Nb2SrLi2O7 in I4/mmm, No. 139; r2SCAN; ε_∞ (r2SCAN): 4.68
orthorhombic calcium metagermanate perovskite; r2SCAN; high-frequency dielectric constant: 4.08; min ω_opt(Γ): 150 1/cm; wavenumber of the highest vibrational mode at the Brillouin zone center with TO–LO splitting: 793 1/cm; average frequency ω_avg of the polar lattice vibrations: 270 1/cm
Cu3NiY4Si4 in P-6m2, No. 187; r2SCAN; solar absorptance of a flat surface: 44 %; plasmonic FOM (−Re ε/Im ε) at 633 nm: 0.50; reflectance at 633 nm: 57 %; reflectivity difference ΔR between polarisations at λ = 633 nm: 15 points; principal plasma energy ratio ħω_p,mid/ħω_p,max: 1
zinc-blende HgSe in F-43m; r2SCAN+rVV10; cell volume per atom: 29 Å³ per atom [expt.: volume 27.98 Å³/atom (diffraction)]
HfAu4 in P21/m; PBEsol, harmonic; highest phonon frequency calculated with PBEsol: 159 1/cm; PBEsol minimum phonon frequency ω_min (negative if imaginary, otherwise set to 0): 0 1/cm; lowest Γ-point optical phonon frequency (PBEsol, negative if imaginary): 53 1/cm; Au-projected mean phonon frequency from PBEsol: 96 1/cm; single-axis r.m.s. vibration amplitude of gold at 298 K calculated with the PBEsol functional: 0.079 Å; single-axis r.m.s. vibration amplitude of gold at 0 K calculated with the PBEsol functional: 0.0319 Å
PbAu4Rb2 in F-43m, No. 216; PBE; cell volume per atom: 37 Å³ per atom
In2HgPdRa in I4mm, No. 107; r2SCAN+rVV10; magnetization M: 0.0 μ_B/atom
Ir2NbB2 in Cc, No. 9; r2SCAN; Fermi velocity (RMS average): 2.54 10⁵ m/s
NaLiBe2F6 in C2/c; r2SCAN, of the electrons alone, at long wavelengths; birefringence: 0.004; refractive index n: 1.379
aluminum oxychloride (AlOCl) in Pca2_1, No. 29; r2SCAN+D4; formation energy: -2.6 eV/atom [expt.: AlOCl (orthorhombic): formation enthalpy -793.3 kJ/mol, or -2.741 eV/atom (298 K)]
CaBa2Cl6 in P-62m, No. 189; the Bethe-Salpeter equation (on r2SCAN's bands); E_b^BSE (lowest singlet exciton): 0.573 eV; exciton singlet–triplet splitting: 22.5 meV
Bi3La2Te3I9 in Cm, No. 8; HSE06 with spin-orbit coupling; E_g^dir − E_g (HSE06+SOC): 0.08 eV
NF8Br in Cm, No. 8; r2SCAN+D4; magnetization M: 0.0 μ_B/atom
Th3LiAsO5 in P4/nmm, No. 129, temperature: 300; Boltzmann equation in r2SCAN; lattice thermal conductivity (κ_xx + κ_yy + κ_zz)/3 at 300 K (r2SCAN, BTE): 7.71 W/m·K; r2SCAN phonon thermal conductivity κ_ph in the direction of poorest heat conduction at 300 K: 2.89 W/m·K; r2SCAN anisotropy ratio (max/min) of the lattice thermal conductivity κ_L at 300 K: 3.5; r2SCAN average phonon linewidth-to-frequency ratio at 300 K: 1.7 %; off-diagonal share of the lattice thermal conductivity at 300 K from r2SCAN Boltzmann transport: 5 %
RhLiS2 in R-3m, No. 166; r2SCAN; cell volume per atom: 16 Å³ per atom
TlZn2BO3Br2 in R3, No. 146; r2SCAN; cell volume per atom: 23 Å³ per atom
germanium selenide (GeSe) in Cmc2_1, No. 36; r2SCAN+rVV10 with independent particles and HSE06's gap; ion-clamped dielectric constant within the independent-particle approximation (IPA): 25.54; polarization-dependent absorption edge shift: 0.08 eV; maximum theoretical power conversion efficiency (PCE) of a solar absorber layer 30 nm thick: 21.6 %; optical absorption coefficient α at 589 nm: 68.22 per μm
Li6GeBr8 in Fm-3m, No. 225; r2SCAN+rVV10; largest principal effective mass of holes: 1.73 m_e; energy separation to the next band at the valence band maximum: 1.65 eV; smallest vertical gap to the next band up among states near the conduction band edge: 0.84 eV; minimum splitting between the top two valence bands near the VBM: 1.27 eV; energy separation between the CBM and the opposite-spin conduction band edge: 0.00 eV; magnitude of the exchange splitting of the valence band edge: 0.00 eV
HoCuAgIn in P4/nmm; r2SCAN (remark: 4f moments left out); magnetization M: 0.0 μ_B/atom
CsCaICl2 in Cmcm; r2SCAN+rVV10; CBM effective mass: 0.81 m_e
Ti2NH2 in P-3m1, No. 164; PBEsol; logarithmically averaged phonon energy ħω_log: 41.5 meV; clean-limit London penetration depth: 40 nm; coherence length ξ of the defect-free superconductor: 866 nm; λ_ep⟨(ħω)²⟩: 1507 meV²
LuSBr in Pmmn, No. 59; HSE06+D3; formation energy: -2.2 eV/atom
ScTaTcIr in F-43m; r2SCAN; cell volume per atom: 16 Å³ per atom
rubidium triborate (RbB3O5) in C2, No. 5; r2SCAN; formation energy: -2.5 eV/atom
Ir2LiSi in Fm-3m, No. 225; r2SCAN; cell volume per atom: 12 Å³ per atom
2H-molybdenum ditelluride in P6_3/mmc, No. 194; HSE06; calculated energy band gap: 1.1 eV [expt.: band gap 1.0 eV (2H, bulk, indirect)]
AuLi3Te2 in Ibam, No. 72; a calculation of effective masses (r2SCAN on HSE06's structure, without spin-orbit coupling); minimum eigenvalue of the hole effective-mass tensor: 0.67 m_e; largest principal effective mass of holes: 1.11 m_e; energy separation to the next band at the valence band maximum: 0.40 eV; smallest vertical gap to the next band up among states near the conduction band edge: 0.30 eV; minimum splitting between the top two valence bands near the VBM: 0.15 eV
AgBa2O2Cl2 in I4/mmm, No. 139; r2SCAN; λ_ep⟨(ħω)²⟩ with the r²SCAN functional: 362 meV²; logarithmic average phonon frequency ω_log in r2SCAN: 29.3 meV
Na2CdSe2 in P3m1; r2SCAN+rVV10; magnetization M: 0.0 μ_B/atom
TaInSeS in P3m1, No. 156; PBEsol; ρ(300 K) for 8 nm × 8 nm wire: 61.8 uOhm cm
SnPbHg2 in P4/mmm, No. 123; r2SCAN; cell volume per atom: 27 Å³ per atom
magnesium cyanamide (MgCN2) in R-3m, No. 166; r2SCAN+rVV10; shear elastic modulus: 26.3 GPa; Young's modulus: 73.1 GPa